Formula, Space group, System, Functional, Remark, Result, experimental value
LiWO2, R-3m, -, PBEsol, -, calculated density 10.35 g/cm3; average nearest-neighbour interatomic distance 2.071 angstrom; lattice parameter a 2.757 angstrom; c-axis lattice parameter 16.29 angstrom; average W-site bond length (6 nearest neighbors) 2.136 angstrom, -
ordered HgS0.2Se0.8, R3m, +1% uniaxial strain along [0001], PET-MAD-S 1.6 (machine-learned potential), -, atomic volume 29.1 Å^3/atom, -
BiPO4, Cmcm, -, GLLB-SC, -, computed direct band gap 6.713 eV, -
RuO2, I41/amd, -, WC, -, computed band-gap energy 0.00 eV, "RuO2 (phase not stated): band gap = 0 eV (metallic, no gap)"
TiZrPb2O6, P4mm, "-3.6% biaxial strain in the (100) plane, other dimensions held", PBE, doubtful, me* 0.82 mₑ, -
zinc blende Si0.5Sn0.5, -, -, HSE06, -, computed direct band gap 1.431 eV, -
CrLiGe3O8, Pc, -, PBE+U, -, ΔEf -2.09 eV atom⁻¹, -
SnZnCu2O4, P-3m1, -0.8% biaxial strain in the (0001) plane, PBEsol, -, spin polarization near the Fermi level -42.82 %; maximum spin magnetic moment on a single atom 0.172 Bohr magnetons; E_strain 0.856 meV atom⁻¹; average in-plane stress (tensile positive) -1.117 GPa, -
Sn3PtP2, P1, -, r2SCAN, -, ΔEf -0.27 eV atom⁻¹, -
SnSiO4, P63mc, on the lattice of GeSiO4, PBEsol, -, average nearest-neighbour interatomic distance 1.575 angstrom; average Sn-site bond length (4 nearest neighbors) 1.795 angstrom, -
Ga2BiLaO6, R3, -, SevenNet-0+D3(BJ) (machine-learned potential), -, bulk modulus K 140 GPa, -
Ga3AlN4, Pm, at 16 GPa, GW (G0W0 from PBE), -, computed direct band gap 4.320 eV, "Ga3AlN4 (alloy, P63mc): band gap = 3.95 eV (film, 106 nm, 300 K, spectroscopic ellipsometry)"
Al3NPAs, P3m1, "+1.5% uniaxial strain along [0001], other dimensions held", r²SCAN+D3(BJ), -, computed band-gap energy 0.00 eV, -
ZnHgBa2O4, P4/mmm, +1% biaxial strain in the (001) plane, PBE, -, strain component in the direction normal to (001) -0.659 %, -
PbZnS2, P-6m2, -, rVV10, doubtful, me* 0.19 mₑ, -
FeMnTa2, P4/mmm, -, r2SCAN, -, average DOS within approximately ±0.2 eV of the Fermi level 0.579 states/eV per atom; average vF 3.837 10⁵ m/s; spin polarization near the Fermi level 58.42 %; maximum spin magnetic moment on a single atom 1.429 Bohr magnetons, -
ZnCdMgO3, P3m1, -, HSE06@PBE, -, computed band-gap energy 1.64 eV, -
rock salt PbTe, Fm-3m, -, PBE, -, computed direct band gap 0.657 eV, "smallest direct gap = 0.32 eV (rocksalt, 300 K, direct)"
Mg3Ni4Si3, Pm, -, LDA, -, atomic volume 13.7 Å^3/atom, -
ordered Hf0.5Zr0.5N, P4/mmm, -, LDA, doubtful: it includes the strain energy of another functional's geometry, ΔEf -2.17 eV atom⁻¹, -
Sc2YN3, Immm, -, PBE, -, lowest Γ-point phonon frequency excluding acoustic modes (imaginary reported as negative) 134.3 cm-1, -
BiAgCs2IBr5, I4mm, at 6 GPa, SCAN, -, hole conductivity effective mass (directional harmonic mean) 0.235 mₑ, -
GeBi2Te4, -, 2D sheet, PBEsol, -, me* 0.09 mₑ, -
TiSn2S6, P-3m1, -1.2% biaxial strain in the (0001) plane, PBE+D3(BJ), -, atomic volume 20.8 Å^3/atom, -